DFT results

When WMo3S4Te4 (P-6m2, No. 187) (+1.5% shear strain between [11-20] and [1-100]) is calculated with r2SCAN+D3(BJ), the calculated band gap is 0.00 eV.
When WPtNi2Al4 (R3m) (+1.5% uniaxial strain along [11-20]) is calculated with DFT-LDA, the calculated band gap is 0.00 eV.
When ScSb3Se4Te2 (Cm, No. 8) (-2% uniaxial strain along [010]) is calculated with HSE06+D3, the calculated band gap is 0.95 eV.
We ran HSE06+D3(BJ) on TiTaSTe3 (P3m1, No. 156) (on the lattice of ZrTaSTe3) and found that its calculated band gap is 0.00 eV.
We ran HSE06 hybrid DFT on ordered Ti0.75Zr0.25Ru (C2/m, No. 12) and found that its calculated band gap is 0.00 eV.
We ran r2SCAN meta-GGA on scheelite-type ZrGeO4 and found that its calculated band gap is 4.54 eV.
When MoFeIrPb (R3m, No. 160) is calculated with optB88-vdW, the calculated band gap is 0.00 eV.
When RbReF6 (R-3, No. 148) (on the lattice of CsReF6) is calculated with r2SCAN meta-GGA, the calculated band gap is 0.00 eV.
We ran HSE06 hybrid DFT on ZnV2O6 (Amm2, No. 38) and found that its calculated band gap is 3.37 eV. As measured, ZnV2O6 (C2/m) has a band gap of 2.09 eV (powder, diffuse reflectance).
We ran r2SCANh on Rb8AgAuBr6 (Immm) and found that its calculated band gap is 2.99 eV.
When CTe2 (Cmce, No. 64) (at 0.5 GPa) is calculated with DFT-LDA, the calculated band gap is 0.00 eV.
We ran evGW0@r2SCAN on C2F4 (P21/c) (at 4 GPa) and found that its calculated band gap is 9.66 eV.
When ReB3 (R-3m, No. 166) is calculated with rSCAN, the calculated band gap is 0.00 eV.
We ran HSE06 hybrid DFT on La4BiS7 (P-4m2) (at 1 GPa) and found that its calculated band gap is 0.00 eV.
We ran r2SCAN meta-GGA on Al5N3As2 (I4/mmm, No. 139) and found that its calculated band gap is 0.00 eV.
We ran HSE06 hybrid DFT on Sc3ZnS (Cmcm, No. 63) and found that its calculated band gap is 0.00 eV.
We ran TPSSh on ZnTe (P6422, No. 181) (at 4 GPa) and found that its calculated band gap is 1.38 eV. Measurements on ZnTe (zincblende, F-43m) at ambient pressure find a band gap of 2.3 eV.
We ran HSE03 on Cr2CoGe (P4/mmm, No. 123) and found that its calculated band gap is 0.00 eV.
We ran HSE06 hybrid DFT on V7Pd9 (I4/mmm, No. 139) (on the lattice of Mn7Pd9) and found that its calculated band gap is 0.00 eV.
When Bi2GaS4I (C2/m, No. 12) (on the lattice of Bi2InS4I) is calculated with HSE06 hybrid DFT, the calculated band gap is 1.95 eV.
When ordered Si0.5Ge0.5O2 (I-4, No. 82) is calculated with optB86b-vdW, the calculated band gap is 4.63 eV.
We ran HSE06 hybrid DFT on Sr4Bi3SbO14 (C2/m, No. 12) (on the lattice of Ca4Bi3SbO14) and found that its calculated band gap is 1.99 eV.
When Sr2MnTaO6 (Fm-3m, No. 225) is calculated with r2SCAN+SOC, the calculated band gap is 0.00 eV.
We ran DFT (PBEsol) on Ru3Ir2Cu2 (R-3m, No. 166) and found that its calculated band gap is 0.00 eV.
When ScBiS3 (P-1, No. 2) (P-1 order with 75% unlike pairs) is calculated with HSE06 hybrid DFT, the calculated band gap is 2.31 eV.
When AgAlS2 (P3m1, No. 156) (+0.5% uniaxial strain along [11-20]) is calculated with AM05, the calculated band gap is 1.82 eV. When unstrained AgAlS2 (I-42d) is measured, the band gap is 3.19 eV (single crystal, 300 K, thermoreflectance).
When KNa2P (R3m, No. 160) is calculated with HLE16, the calculated band gap is 1.17 eV.
We ran HISS on Rh2CoPtAl4 (R-3m, No. 166) (-2% biaxial strain in the (0001) plane) and found that its calculated band gap is 0.00 eV.
When Mn3Ni5 (Cmmm, No. 65) (+2% uniaxial strain along [010]) is calculated with r2SCAN meta-GGA, the calculated band gap is 0.00 eV.
We ran DFT-LDA on MnTe2 (R-3m, No. 166) (-2.4% biaxial strain in the (0001) plane, other dimensions held) and found that its calculated band gap is 0.00 eV.
We ran HSE06 hybrid DFT on Au6Sn2Bi3Sb (Amm2) and found that its calculated band gap is 0.00 eV.
When Ni6Pd2Sn3Sb (Pmm2, No. 25) (-0.5% uniaxial strain along [001]) is calculated with DFT-LDA, the calculated band gap is 0.00 eV.